Simulation summary

When Ga₅AlN₆ [P3m1, trigonal] is calculated with r²SCAN+rVV10, the second-order elastic constant C33 is 406.2 GPa, the second-order elastic constant C44 is 99.92 GPa, the Poisson's ratio (Hill) is 0.259, the empirically estimated Vickers hardness is 17.56 GPa, the polycrystalline longitudinal elastic wave velocity vl is 7.921 km s⁻¹ and the transverse acoustic velocity vT in polycrystalline form is 4.515 km s⁻¹.
We ran DFT-PBEsol on InGa₄Al₃Sb₈ [R3m, rhombohedral] ((101̄0) biaxial strain, ε = +2.4%) and found that its mean atomic volume is 30.5 Å3/atom.
When Pb2GeS3 [P-3m1] is calculated with SevenNet-l3i5 (machine-learned potential), the Hill-averaged shear modulus GH is 29.54 GPa, the E_Hill is 75.75 GPa, the second-order elastic constant C11 is 95.10 GPa, the second-order elastic constant C12 is 33.71 GPa, the second-order elastic constant C13 is 45.57 GPa and the second-order elastic constant C33 is 82.10 GPa.
We ran DFT-PBEsol on BaTiO₃ [Pm, monoclinic] and found that its calculated band gap Eg is 2.04 eV. Experimentally, BaTiO3 (tetragonal perovskite) has a band gap of 3.2 eV (approximate value).
When Cd₂InSbO₂ [I4/mmm, tetragonal] (under 7.5 GPa pressure) is calculated with DFT-PBEsol, the density of electronic states g(E) within roughly 0.2 eV on either side of the Fermi level is 0.106 states/eV per atom.
When PtB [P6₃/mmc, hexagonal] is calculated with MACE-MPA-0 (machine-learned potential), the mean atomic volume is 10.9 Å3/atom. Experimentally, it has a volume of 9.91 Å³/atom (diffraction).
We ran DFT-r2SCAN on Sr₄Co₆SeO₁₆ [Fmm2, orthorhombic] and found that its largest local spin magnetic moment μ_spin is 2.730 μ_B.
We ran DFT-PBEsol on LiBSTe [Pmm2, orthorhombic] and found that its a is 3.121 Å, its length of lattice vector b is 4.117 Å, its lattice constant c is 5.801 Å, its theoretical density is 3.952 g/cm^3 and its mean nearest-neighbour distance is 2.153 Å.
When Al2Re [P-3m1] is calculated with SevenNet-l3i5 (machine-learned potential), the frequency of the lowest Γ-point optical mode (negative values denote imaginary frequencies) is 97.06 cm-1.
We ran DFT-PBE on Co₈Ge₅Si₃ [R3, rhombohedral] (under 6 GPa pressure) and found that its density of electronic states g(E) within roughly 0.4 eV on either side of the Fermi level is 0.431 states/eV per atom.
We ran HSE06@PBE on GaPN2O [Cm] and found that its calculated band gap Eg is 5.60 eV.
We ran GLLB-SC on GeSi5N8 [Pm] (+1.5% biaxial strain in the (010) plane) and found that its calculated minimum direct band gap is 6.061 eV.
When Ta3Nb4Ru7 [P4mm] (+0.75% biaxial strain in the (001) plane) is calculated with DFT-PBEsol, the density of electronic states g(E) within roughly 0.4 eV on either side of the Fermi level is 0.939 states/eV per atom.
When YNbO₄ [P4̄m2, tetragonal] (under 6 GPa pressure) is calculated with DFT-PBEsol (remark: doubtful), the directionally averaged hole effective mass (harmonic mean) is 1.327 m_0.
We ran PET-OMAD-S (machine-learned potential) on MoNbN₂ [R3̄m, rhombohedral] (remark: doubtful: it relaxed to a cell whose proportions differ from the given one's by over 8%) and found that its second-order elastic constant C11 is 365.4 GPa, its second-order elastic constant C12 is 308.0 GPa, its second-order elastic constant C13 is 270.8 GPa, its second-order elastic constant C33 is 357.4 GPa and its second-order elastic constant C44 is 166.4 GPa.
When RbKBrI [P4/mmm, tetragonal] is calculated with revPBE+D3, the frequency of the lowest Γ-point optical mode (negative values denote imaginary frequencies) is 26.77 cm-1.
When HfTi₃O₈ [Cmmm, orthorhombic] is calculated with DFT-PBEsol, the calculated minimum direct band gap is 2.071 eV.
We ran DFT-PBEsol on TaWMo2C4 [P-6m2] and found that its mean atomic volume is 12.1 Å3/atom.
We ran MACE-MPA-0 (machine-learned potential) on cubic SnHfO₃ and found that its compression modulus is 165 GPa.
We ran DFT-PBEsol on C₂Ge₅Si₅ [P3m1, trigonal] and found that its density of electronic states g(E) within roughly 0.4 eV on either side of the Fermi level is 0.135 states/eV per atom.
When Ti₃Zr₃C₄ [P3m1, trigonal] is calculated with DFT-r2SCAN, the mean atomic volume is 14.1 Å3/atom.
When an atomically thin sheet of Bi₂Te₂Se (+2.4% in-plane biaxial strain) is calculated with MACE-MPA-0 (machine-learned potential), the frequency of the lowest Γ-point optical mode (negative values denote imaginary frequencies) is 34.67 cm-1.
We ran DFT-PBEsol on BaSrZr₂O₆ [P4/mmm, tetragonal] ((001) biaxial strain, ε∥ = +3%, ε⊥ = 0) and found that its strain energy is 29.16 meV atom⁻¹ and its average in-plane normal stress (+ tensile, − compressive) is 10.35 GPa.
We ran DFT-PBE on hexagonal close-packed Al ((0001) biaxial strain, ε = -0.8%) and found that its mean atomic volume is 16.4 Å3/atom. Experiment gives unstrained Al (Fm-3m) a volume of 16.41 Å³/atom (diffraction).
When WGeSi [I4mm] (+1% biaxial strain in the (001) plane) is calculated with DFT-PBE, the a is 3.320 Å, the lattice constant c is 8.051 Å, the theoretical density is 10.65 g/cm^3, the mean nearest-neighbour distance is 2.646 Å, the minimum first-shell distance around Ge is 2.634 Å and the distance from Ge to its farthest first-shell neighbor is 2.729 Å.
We ran DFT-PBE on LiNbO₃ [C2/m, monoclinic] and found that its calculated minimum direct band gap is 3.725 eV. When LiNbO3 (R3c) is measured, the smallest direct gap is 4.0 eV (single crystal, 298 K, direct transition).
We ran TPSS on BaCaTiZrO₆ [F4̄3m, cubic] (cell parameters taken from SrCaTiZrO₆) (remark: doubtful) and found that its directionally averaged hole effective mass (harmonic mean) is 1.208 m_0.
When InVO₄ [Cmmm, orthorhombic] is calculated with DFT-r2SCAN, the a is 6.580 Å, the length of lattice vector b is 6.822 Å, the lattice constant c is 3.002 Å, the theoretical density is 5.662 g/cm^3 and the mean nearest-neighbour distance is 1.904 Å. When InVO4 (phase not stated) is measured, the density is 4.61 g/cm³ (crystalline phase).
We ran rev-vdW-DF2 on GeO [P4/nmm, tetragonal] and found that its directionally averaged hole effective mass (harmonic mean) is 1.350 m_0.
When L12 Pt₃Zn [Pm3̄m, cubic] is calculated with DFT-PBEsol, the compression modulus is 247 GPa.
When TiNbVN₃ [Imm2, orthorhombic] (under uniaxial strain of +3% in the [100] direction) is calculated with DFT-PBE, the density of electronic states g(E) within roughly 0.2 eV on either side of the Fermi level is 0.614 states/eV per atom, the spin polarization near the Fermi level is 23.52 %, the largest local spin magnetic moment μ_spin is 0.894 μ_B, the strain energy is 9.287 meV atom⁻¹ and the uniaxial stress (tension positive) is 9.664 GPa.
We ran DFT (LDA) on SrAgSF [P4/nmm, tetragonal] (under uniaxial strain of -1.2% in the [001] direction) and found that its calculated band gap Eg is 1.13 eV.